Task: estimate the DFT (LDA) result for P-AuBr (remark: doubtful: it includes the strain energy of another functional's geometry).
Answer: enthalpy of formation -0.22 eV per atom
Experimentally, it has a formation enthalpy of -14 kJ/mol (powder, 298.15 K, evaluated thermochemical table).

Q: What does hybrid DFT (HSE06) give for a neutral germanium-site vacancy (VGe) (site 2 of 3) in GeSi3 (P1) (simulation box of 24 atoms) (remark: doubtful: the cell, or its vacuum, may be too small for this result)?
A: The calculated widest band gap in the vicinity of the Fermi level is 0.786 eV and the calculated occupied-unoccupied gap is 0.786 eV.

Q: What does DFT (PBE) give for the CaHfO2F2(11-20) surface (R3m) (slab thickness = 3.7 Å)?
A: The mean nearest-neighbour (NN) spacing is 2.062 angstrom, the distance between the top and bottom atomic planes of the slab is 2.653 angstrom and the shortest interatomic distance d_min is 1.955 angstrom.

Q: What does GLLB-SC give for ZnCdP4 (F222)?
A: The calculated band gap is 1.49 eV.

Task: estimate the WC result for the bcc Fe(111) surface (Im-3m) (slab thickness = 9.0 Å).
Answer: DOS near EF (about ±0.2 eV) 1.172 states/eV per atom, electron spin polarization in an energy window around EF 6.11 % and maximum site-projected spin moment 2.804 Bohr magnetons

Q: What does DFT (PBE) give for the ZnSiN2(11-20) surface (P3m1) (slab thickness = 6.2 Å)?
A: The surface energy is 0.98 J/m².

Q: What does hybrid DFT (HSE06) give for Mg3ZnCdO5 (P2/m) (remark: doubtful: it includes the strain energy of another functional's geometry)?
A: The excess enthalpy over a mechanical mixture of R-3m Mg3Zn2O5 and R-3m Mg3Cd2O5 is 25.89 meV atom⁻¹.

Q: What does DFT (PBE) give for the MoSi2C3(010) surface (Imm2) (slab thickness = 9.7 Å)?
A: The calculated band gap is 0.00 eV.